Calculated properties

Calculations on InAl3AsSb3 (space group Cm) with PBEsol+D3(BJ) yield a hole mass (harmonic mean over directions) of 0.128 m_e.

Calculations on rhombohedral La3Se2SF3 (space group R32) with GGA-PBEsol yield a hole mass (harmonic mean over directions) of 0.526 m_e, a shear modulus (Hill average) of 43.13 GPa, a Young's modulus (Hill average) of 111.6 GPa, an elastic constant C11 of 175.5 GPa and an elastic constant C12 of 97.64 GPa.

Calculations on cubic Ni4InGe3 (space group Im-3m) with r2SCAN+rVV10 yield a volume of 13.1 Å³ per atom.

Calculations on tetragonal LaCuAl3 (space group I4mm) (constrained to the LaAuAl3 lattice) with r²SCAN yield a mean distance to the nearest neighbour of 2.655 Å and a mean distance from the Cu site to its 5 nearest neighbours of 2.513 Å.

With AFQMC, we obtain for tetragonal LiInO2 (lithium indium oxide) (space group I-42d) a cohesive energy of 4.312 eV/atom.

With PET-OMAD-S (machine-learned potential), we obtain for Mg2SnGeP4 (space group I-4) a shear modulus (Hill average) of 26.65 GPa, a Young's modulus (Hill average) of 70.00 GPa, a highest zone-centre vibration of the computed cell of 369.8 cm⁻¹, an energy of mixing from MgGeP2 and MgSnP2 in the I-42d structure of 2.835 meV/atom, a Poisson's ratio (Hill average) of 0.313 and a longitudinal speed of sound in a polycrystal of 5.504 km/s.

Calculations on Rh3Al (space group I4/mmm) with LDA yield an energy of formation of -0.48 eV per atom.

Calculations on FeCr2S4 (space group C2/m) (at 6 GPa) with r²SCAN yield a lowest optical phonon at the zone centre (negative if imaginary) of 141.7 cm⁻¹.

Calculations on trigonal CdSnTeO6 (space group P312) with r²SCAN (remark: without LO-TO splitting) yield a top optical phonon of 684 cm⁻¹.

Calculations on tetragonal AgCuZnAl (space group P4mm) with r²SCAN yield an energy of formation of -0.09 eV per atom.

With r2SCAN+SOC, we obtain for orthorhombic NbRu3Al2 (space group Cmmm) an energy of formation of -0.71 eV per atom.

With GGA-PBEsol, we obtain for orthorhombic PtIrNi2Al4 (space group Pmm2) a resistivity at 300 K of 12.0 μΩ cm.

With r2SCAN+D3(BJ), we obtain for orthorhombic CuZnVO4 (space group Cmcm) a volume of 10.8 Å³ per atom.

Calculations on CaY3Pt4Mg2 (space group C2) with PET-OMAD-S (machine-learned potential) yield a shear modulus (Hill average) of 34.66 GPa, a Young's modulus (Hill average) of 92.56 GPa, a Poisson's ratio (Hill average) of 0.335, a longitudinal speed of sound in a polycrystal of 3.951 km/s, a transverse speed of sound in a polycrystal of 1.967 km/s and an elastic Debye temperature of 238.0 K.

With r²SCAN, we obtain for 1T-tantalum disulfide (under biaxial strain of +2.4% in the (0001) plane, other dimensions fixed) a calculated band gap of 0.00 eV.

With r2SCAN+rVV10, we obtain for base-centered orthorhombic (BCO) NiTi (-0.5% biaxial strain parallel to (001)) a calculated band gap of 0.00 eV. In experiments on unstrained NiTi (austenite, Pm-3m), the band gap is 0 eV (metallic, no gap).

Calculations on trigonal TiMn2S6 (space group P-3m1) with HSE06 yield a calculated band gap of 0.44 eV.

Calculations on Li3PS4 (space group P-43m) with HSE06 yield a calculated band gap of 4.30 eV.

With MACE-MPA-0 (machine-learned potential), we obtain for trigonal BaSr2ZrAl2O9 (space group P-3m1) a shear modulus (Hill average) of 67.10 GPa, a Young's modulus (Hill average) of 174.4 GPa, an elastic constant C11 of 231.6 GPa, an elastic constant C12 of 100.2 GPa, an elastic constant C13 of 101.9 GPa and an elastic constant C33 of 237.1 GPa.

Calculations on Mg2Si (space group Fm-3m) (+1.5% biaxial strain in the (110) plane) with mBEEF yield a volume of 21.3 Å³ per atom. As measured, unstrained Mg2Si (Fm-3m) has a volume of 21.22 Å³/atom (diffraction).

Calculations on cubic Li2RhGa (space group F-43m) with rSCAN yield a volume of 13.2 Å³ per atom. Experimentally, Li2RhGa (F-43m) has a volume of 13.72 Å³/atom (diffraction).

Calculations on tetragonal Bi2VSbO8 (space group I-4) with GGA-PBEsol yield a hole mass (harmonic mean over directions) of 1.219 m_e and a highest zone-centre vibration of the computed cell of 773.6 cm⁻¹.

Calculations on monoclinic ScSb2Se2S2Br (space group C2/m) (-1% axial strain in the [010] direction) with HSE06+D3(BJ) yield a calculated smallest direct gap of 1.897 eV, an energy relative to the unstrained cell of 0.634 meV/atom and a uniaxial stress, positive in tension of -0.884 GPa.

Calculations on orthorhombic V4C3 (space group Cmmm) with r2SCAN+SOC yield a density of states within about 0.2 eV of the Fermi level of 0.575 states/eV per atom.